r2SCAN with HSE06 band edges gives As on S's site in Bi4Cu4S9 (Pnma) (site 4c at 0.19 0.25 0.25, in the growth that favours it most) an energy of formation for net charge -1 with the electron chemical potential at the VBM of 1.56 eV.

r2SCAN predicts that Ti2Te (C2/m) has a minimum Ti–Ti interatomic distance of 2.73 Å and a closest Ti–Te contact distance of 2.75 Å.

r2SCAN predicts that L10 FePt (P4/mmm) has a magnetic moment at the Fe site of 3.29 μ_B and a magnetic moment at the Pt site of 0.40 μ_B. When it is measured, the ordered moment is 2.8 μB (for Fe, by neutron diffraction, on a bulk sample).

r2SCAN gives a chemically disordered alloy of W₁.₂₅Nb₃.₇₅Si₃ (I4/mcm, tetragonal) a formation energy per atom of -0.6 eV atom⁻¹.

HSE06 gives the (110) surface of PdO2 (Pnnm) (ending in O over O and 2 Pd, from the bulk band edges) an ionization potential of 8.9 eV.

r2SCAN+rVV10 with HSE06 band edges predicts that La on Hg's site in Hg2BeTe3 (Cmc21) (in the growth that favours it most) (remark: further charges may be stable) has an energy of formation for net charge +1 with the electron chemical potential at the VBM of 1.04 eV and an energy of formation for net charge -1 with the electron chemical potential at the VBM of 3.13 eV.

r2SCAN gives the (100) V₂Si surface (Pnma, orthorhombic) (outermost layer Si, subsurface V) a surface energy of 2.8 J/m2.

r2SCAN predicts that the (111) Y₂CuO₄ surface (Cmce, orthorhombic) (outermost layer half a plane of O, subsurface 2 Y) has a surface energy of 1.3 J/m2.

r2SCAN predicts that the (010) TiRuO₄ surface (Cmmm, orthorhombic) (outermost layer O, subsurface TiRuO₂) has a work function φ of 5.7 eV.

PBE0 gives C on O's site next to W on Hf's site in monoclinic HfO2 (P21/c) (remark: the host may rearrange around C_O–W_Hf(+4); C_O–W_Hf can rearrange into a lower defect) an association energy for (C_{O}-W_{Hf})•••• formed from C_{O}••• + W_{Hf}• (> 0 is attractive) of 0.45 eV.

r2SCAN+rVV10 with HSE06 band edges predicts that a nitrogen-on-selenium substitution in Cd₅SeS₄ (R3m, rhombohedral) (in the growth that favours it most) (remark: further charges may be stable) has an E_form (EF at midgap) of 2.72 eV.

r2SCAN predicts that InVO2(SeO3)2 (Pm) has a closest V–O contact distance of 1.58 Å, a closest Se–O contact distance of 1.69 Å and a closest In–O contact distance of 2.12 Å.

r2SCAN gives the (100) YBO₂Te surface (Cmc2₁, orthorhombic) (outermost layer YBO₂Te, subsurface YBO₂Te) a surface relaxation Δz of the outer Y atoms (relative to the slab center, outward positive) of -0.16 Å, a surface relaxation Δz of the outer B atoms (relative to the slab center, outward positive) of 0.25 Å, a surface relaxation Δz of the outer O atoms (relative to the slab center, outward positive) of 0.26 Å and a surface relaxation Δz of the outer Te atoms (relative to the slab center, outward positive) of 0.03 Å.

HSE06 gives a beryllium-on-gallium substitution paired with interstitial hydrogen in CuAu-I ordered InGaAs₂ (P4̄m2, tetragonal) (an ordered alloy) (remark: shallow levels aren't counted) an only thermodynamically stable charge state of 0 e.

r2SCAN with HSE06 band edges gives an erbium-on-silver substitution in monoclinic disilver carbonate (in equilibrium with the phases into which the crystal would decompose) (remark: further charges may be stable) an E_form (EF at midgap) of 3.27 eV.

r2SCAN predicts that the (001) surface of La2Mg4CoCu (Amm2) (ending in half a plane of La over La and 2 Mg and, on the other side, ending in half a plane of La over 2 Mg) has a mean specific surface energy of 0.90 J/m2 and a mean surface stress (fxx + fyy)/2 (tension positive) of 0.9 N/m.

r2SCAN+rVV10 with HSE06 band edges predicts that interstitial H in NaDySe2 (R-3m) (in the growth that favours it most) has an E_form (EF at midgap) of 2.02 eV.

HSE06 gives a sulfur-on-nitrogen substitution in SrSiN₂ (P2₁/c, monoclinic) (site 4e at 0.29 0.09 0.92) (remark: further charges may be stable) a (+/0) defect level above the top of the valence band of 3.15 eV, a donor ionization energy (+/0) of 0.92 eV, an acceptor ionization energy (0/-) of 3.84 eV, a (0/-) defect level below the bottom of the conduction band of 0.24 eV, a (-/3-) defect level above the top of the valence band of 3.89 eV and a (-/3-) defect level below the bottom of the conduction band of 0.18 eV.

HSE06 gives a missing tellurium atom in Zn₃TeSe₂ (Cc, monoclinic) a (2+/0) defect level above the top of the valence band of 1.16 eV and a (2+/0) defect level below the bottom of the conduction band of 1.11 eV.

r2SCAN with HSE06 band edges gives a missing aluminum atom in InAlO₃ (P6₃/mmc, hexagonal) (remark: further charges may be stable) a zero-phonon energy for electron capture at a centre of charge 0 of 2.35 eV, a reorganisation energy λ for electron capture by a centre of charge 0 of 0.49 eV, a mean energy of the phonons coupled to electron capture by a center of charge 0 of 71 meV, a Huang–Rhys factor S (lower bound, electron capture, q = 0) of 6.9, a classical barrier for electron capture by multiphonon emission at a center of charge 0 of 1.77 eV and a peak emission energy Eem for electron capture at charge 0 (if radiative) of 1.86 eV.

r2SCAN gives Zr₃O₃N₂ (Cm, monoclinic) a formation energy relative to the convex hull of 3 meV/atom, an atomization energy per atom of 7.30 eV atom⁻¹ and a crystal density of 5.08 g/cc.

r2SCAN gives the (101̄) strontium gallate surface (P2₁/c, monoclinic) (outermost layer half a plane of Sr, subsurface 2 O) a calculated E_gap at the surface of 3.18 eV.

r2SCAN with HSE06 band edges gives a tin-on-gallium substitution in OsGa₃ (P4₂/mnm, tetragonal) (site 8j at 0.35 0.35 0.27, in the growth that favours it most) (remark: further charges may be stable) an energy of formation for net charge +1 with the electron chemical potential at the VBM of -0.28 eV, an energy of formation for net charge 0 with the electron chemical potential at the VBM of 0.77 eV and an energy of formation for net charge -1 with the electron chemical potential at the VBM of 1.62 eV.

r2SCAN gives the (001) Rb₄B₉S₉ surface (P1̄, triclinic) (outermost layer Rb, subsurface S) an energy of occupied surface states above the valence band maximum of 0.12 eV and a tensile surface stress τ averaged over in-plane directions of -0.1 N/m.

r2SCAN gives the (001) CrB-type HfPt surface (outermost layer HfPt, subsurface HfPt) a tensile surface stress τ averaged over in-plane directions of 1.8 N/m.

r2SCAN with HSE06 band edges gives Al on Zn's site in Zn2Si2As3P (C2) (in the growth that favours it most) an E_form (EF at midgap) of 0.45 eV.

HSE06 predicts that the (101) CuCd₂GaSe₄ surface (I4̄2m, tetragonal) (outermost layer half a plane of Cu, subsurface Se, from the bulk band edges) has an electron affinity χ of 4.5 eV.

r2SCAN+rVV10 with HSE06 band edges predicts that a barium antisite on the zinc site in Ba₂ZnBi₂ (Ibam, orthorhombic) (in the growth that favours it most) has an E_form (EF at midgap) of 1.76 eV.

r2SCAN gives the indium–tantalum anti-site defect pair in TaPd₉In₂ (P4/mmm, tetragonal) (charge: 0) a site-exchange energy for two neighboring atoms of 0.28 eV.

r2SCAN predicts that the (001) T2-phase Ta₅GeB₂ surface (outermost layer 2 Ta, subsurface TaB₂) has a work function φ of 4.4 eV.

r2SCAN predicts that a neutral missing oxygen atom in CaNb₄O₁₁ (P6₃22, hexagonal) (site 4f at 1/3 2/3 0.03, O-rich) has a defect formation enthalpy ΔHf of 4.2 eV.

r2SCAN gives Ge on Si's site next to Ge on Si's site in β-Si3N4 (P63/m) (remark: Ge_Si–Ge_Si(-4) has rearranged away from the named sites; Ge_Si–Ge_Si(-4) may not be converged; some electrons of Ge_Si–Ge_Si(-4) may be the host's own) a metastable (3-/4-) defect level above the top of the valence band of 4.02 eV.